Formula & Symmetry & Case & lab value & Theory & Remark & Result \\
\hline
orthorhombic GdNi$_2$Ga$_{10}$ & Cmcm, orthorhombic & - & - & PBE+U & - & mean atomic volume 17 Å³ per atom \\
monoclinic TaNb$_2$VO$_{10}$ & Pm, monoclinic & external pressure of 1.5 GPa & - & DFT (r2SCAN) & - & lattice constant a 3.808 Å; unit cell dimension b 3.751 Å; unit-cell parameter c 12.82 Å; volumetric mass density 5.242 g/cm3; average nearest-neighbor distance ⟨d$_{NN}$⟩ 1.857 Å; shortest Ta–neighbor distance in the first coordination shell 1.903 Å \\
t-zirconia & - & +1.2% strain applied along the [110] axis & - & MACE-MPA-0 (machine-learned potential) & - & strain energy per atom 2.012 meV/atom; tension-positive uniaxial stress 4.565 GPa \\
cubic cuprous oxide & Pn$\bar{3}$m, cubic & under biaxial strain of +1% in the (111) plane & unstrained Cu2O (Pn-3m): volume = 12.96 Å³/atom (diffraction) & DFT-PBE & - & mean atomic volume 13 Å³ per atom \\
rhombohedral ordered Hg$_{0.5}$Zn$_{0.5}$S$_{0.5}$Te$_{0.5}$ & R3m, rhombohedral & external pressure of 4 GPa & - & DFT-PBE & - & (V − V$_0$)/V$_0$ -6.917 % \\
orthorhombic AuCuSn$_8$ & C222, orthorhombic & - & - & SevenNet-0 (machine-learned potential) & - & mean atomic volume 25 Å³ per atom \\
orthorhombic LiBiZr$_2$Se$_6$ & Pmm2, orthorhombic & external pressure of 2 GPa & - & PW91 & - & calculated minimum direct band gap 0.807 eV \\
orthorhombic WTi$_2$VS$_8$ & Cmm2, orthorhombic & under biaxial strain of +1.2% in the (001) plane & - & DFT (r2SCAN) & - & mean atomic volume 19 Å³ per atom \\
trigonal InGa$_3$N$_3$Sb & P3m1, trigonal & under biaxial strain of -2.4% in the (0001) plane & - & rVV10 & - & lattice constant a 3.168 Å; unit-cell parameter c 14.71 Å; volumetric mass density 6.336 g/cm3; average nearest-neighbor distance ⟨d$_{NN}$⟩ 2.091 Å; shortest In–neighbor distance in the first coordination shell 2.262 Å; longest In bond length in the first coordination shell 2.262 Å \\
NaLaSeTe & R3m & - & - & DFT-PBEsol & - & mean atomic volume 31 Å³ per atom \\
rhombohedral Zr$_3$O & R$\bar{3}$c, rhombohedral & under uniaxial strain of +1.5% in the [0001] direction, other dimensions fixed & - & AM05 & doubtful & DOS within ~0.2 eV of E$_F$ 0.441 states/eV per atom \\
trigonal In$_2$AlAs$_3$ & P3m1, trigonal & - & - & PBEsol+D3(BJ) & doubtful: it includes the strain energy of another functional's geometry & enthalpy of formation -0.2 eV per atom \\
trigonal ordered Hg$_{0.5}$Zn$_{0.5}$S & P3m1, trigonal & under biaxial strain of -3.6% in the (0001) plane & - & DFT-PBEsol & - & calculated minimum direct band gap 0.250 eV \\
ScSbSeTe2 & - & sheet & - & hybrid DFT (HSE06) & - & calculated minimum direct band gap 1.569 eV \\
orthorhombic boron nitride & Fmm2, orthorhombic & - & BN (hexagonal, P63/mmc): band gap = 5.95 eV (single crystal, direct) & DFT-PBEsol & - & calculated energy gap 3.3 eV \\
rhombohedral ordered CsCl$_{0.5}$Br$_{0.5}$ & R$\bar{3}$m, rhombohedral & - & - & WC & - & effective mass of electrons 0.39 m0 \\
trigonal HfSiC$_2$ & P3m1, trigonal & - & - & DFT-PBE & doubtful & static dielectric constant 17 \\
RuNbN2 & Pmm2 & - & - & DFT (r2SCAN) & - & DOS within ~0.2 eV of E$_F$ 0.472 states/eV per atom; Fermi velocity averaged over the Fermi surface 3.650 10⁵ m/s \\
orthorhombic CrTiCN & Pmmm, orthorhombic & applied [010]–[001] shear of +1.5% & - & DFT (LDA) & - & magnetic moment per atom 0.0 Bohr magnetons per atom \\
tetragonal Fe$_2$Co$_2$Ni & I4mm, tetragonal & - & - & PET-OMat-S (machine-learned potential) & - & enthalpy of formation 0.0 eV per atom \\
PtCo2Si6 & Immm & - & - & SevenNet-l3i5 (machine-learned potential) & - & G$_{VRH}$ 30.07 GPa; isotropic Young's modulus in the Voigt–Reuss–Hill (VRH) scheme 84.63 GPa \\
KHClF & Ima2 & - & - & DFT-PBEsol & - & effective mass of electrons 0.48 m0 \\
orthorhombic TiMoSe$_4$ & Pmma, orthorhombic & - & - & DFT (LDA) & - & DOS within ~0.4 eV of E$_F$ 0.619 states/eV per atom \\
hexagonal CsFeF$_3$ & - & - & - & PBE+U & - & largest on-site spin moment 3.800 μ_B \\
SbBa3N & P63/mmc & on the lattice of LiBa3N & - & hybrid DFT (HSE06) & - & calculated energy gap 1.2 eV \\
tetragonal PbSi$_3$ & P$\bar{4}$m2, tetragonal & lattice parameters set to GeSi$_3$ values & - & DFT-PBEsol & - & average nearest-neighbor distance ⟨d$_{NN}$⟩ 2.324 Å; average of the 4 shortest interatomic distances from the Pb site 2.491 Å \\
tetragonal Ti$_2$Cd & I4/mmm, tetragonal & - & - & DFT-PBE & doubtful & Fermi velocity averaged over the Fermi surface 2.361 10⁵ m/s \\
tetragonal BaZn$_2$Sn$_2$ & P4/nmm, tetragonal & - & - & PBE+D3(BJ) & doubtful & DOS within ~0.2 eV of E$_F$ 0.272 states/eV per atom \\
WNbSi4 & Cmmm & - & - & DFT-PBEsol & - & DOS within ~0.2 eV of E$_F$ 0.263 states/eV per atom \\
rhombohedral CdInAlO$_4$ & R3m, rhombohedral & - & - & DFT (r2SCAN) & - & harmonic average of the effective mass of holes over crystal directions 2.753 m0 \\
trigonal WTaSe$_4$ & P$\bar{3}$m1, trigonal & - & - & DFT (r2SCAN) & doubtful: it includes the strain energy of another functional's geometry & enthalpy of formation -0.7 eV per atom \\
4H-Ge & P63/mmc & -2.4% biaxial strain in the (0001) plane & - & DFT-PBE & - & perpendicular strain ε$_⊥$ along the (0001) normal 0.850 % \\